Calculated properties

Compound & Space group & Case & Method & Remark & Result & experiment \\
\hline
ruthenium iron telluride (RuFeTe4) & P2/m, No. 10 & uniaxial [010] strain of -1% & DFT-LDA & - & lowest optical-branch frequency at the BZ center (negative for an imaginary mode) 108.0 cm^-1 & - \\
zinc-blende CdTe & F-43m & +2% biaxial strain in the (111) plane & bond-order (force field) & - & lowest optical-branch frequency at the BZ center (negative for an imaginary mode) 178.6 cm^-1 & - \\
LiInO2 & I41/amd & +1% uniaxial strain along [001] & DFT (PBEsol) & - & lowest optical-branch frequency at the BZ center (negative for an imaginary mode) 124.5 cm^-1 & - \\
tin germanide (Sn3Ge5) & P3m1, No. 156 & under an applied pressure of 1 GPa & GFN1-xTB (tight binding) & - & lowest optical-branch frequency at the BZ center (negative for an imaginary mode) 16.13 cm^-1 & - \\
Zn4SeTe3 & P3m1, No. 156 & - & RPBE & - & lowest optical-branch frequency at the BZ center (negative for an imaginary mode) 29.55 cm^-1 & - \\
indium fluoride (InF3) & Pm-3m, No. 221 & (110) plane strained biaxially by -2% & DFT-LDA & doubtful & lowest optical-branch frequency at the BZ center (negative for an imaginary mode) 92.74 cm^-1 & - \\
Co2PI & R-3m, No. 166 & - & MACE-MPA-0 (machine-learned potential) & - & lowest optical-branch frequency at the BZ center (negative for an imaginary mode) 66.40 cm^-1 & - \\
MgSiO3 & R3c, No. 161 & uniaxial [0001] strain of -3% & DFT (PBE) & - & lowest optical-branch frequency at the BZ center (negative for an imaginary mode) 252.7 cm^-1; direction-averaged optical dielectric constant 3.348; orientationally averaged refractive index in the long-wavelength limit 1.830; birefringence Δn (n_e − n_o) -0.008 & unstrained MgSiO3 (Pbca): electronic permittivity 2.76 (along a, 60 K, polarised infrared reflectance); unstrained MgSiO3 (enstatite, Pbca): size of the birefringence 0.01 (at 589 nm); unstrained MgSiO3 (phase not stated): refractive index 1.65 (at 589 nm) \\
lead ruthenium oxide (Pb2RuO4) & I4/mmm, No. 139 & - & SevenNet-l3i5 (machine-learned potential) & - & lowest optical-branch frequency at the BZ center (negative for an imaginary mode) -68.38 cm^-1 & - \\
rutile NiF2 & - & - & MACE-MPA-0 (machine-learned potential) & - & lowest optical-branch frequency at the BZ center (negative for an imaginary mode) 26.13 cm^-1 & - \\
hafnium zirconium molybdenum nitride (HfZrMoN3) & P3m1, No. 156 & - & MACE-MPA-0 (machine-learned potential) & - & lowest optical-branch frequency at the BZ center (negative for an imaginary mode) -108.6 cm^-1 & - \\
NiGeC & F-43m, No. 216 & same cell size and shape as NiSiC & MACE-MPA-0 (machine-learned potential) & - & lowest optical-branch frequency at the BZ center (negative for an imaginary mode) 148.2 cm^-1 & - \\
sulvanite-type TaCu3Se4 & - & - & DFT (PBEsol) & - & lowest optical-branch frequency at the BZ center (negative for an imaginary mode) 74.38 cm^-1; direction-averaged optical dielectric constant 7.520; orientationally averaged refractive index in the long-wavelength limit 2.742; birefringence Δn (n_e − n_o) 0.000 & - \\
hexagonal-diamond Ge & - & uniaxial [11-20] strain of +0.5% & GFN1-xTB (tight binding) & - & lowest optical-branch frequency at the BZ center (negative for an imaginary mode) 48.91 cm^-1 & - \\
AlGaNAs & P3m1, No. 156 & same cell size and shape as GaAlNP & PET-OMAD-S (machine-learned potential) & - & lowest optical-branch frequency at the BZ center (negative for an imaginary mode) 83.26 cm^-1 & - \\
titanium molybdenum nitride (TiMoN2) & R-3m, No. 166 & - & SevenNet-0 (machine-learned potential) & - & lowest optical-branch frequency at the BZ center (negative for an imaginary mode) 140.3 cm^-1 & - \\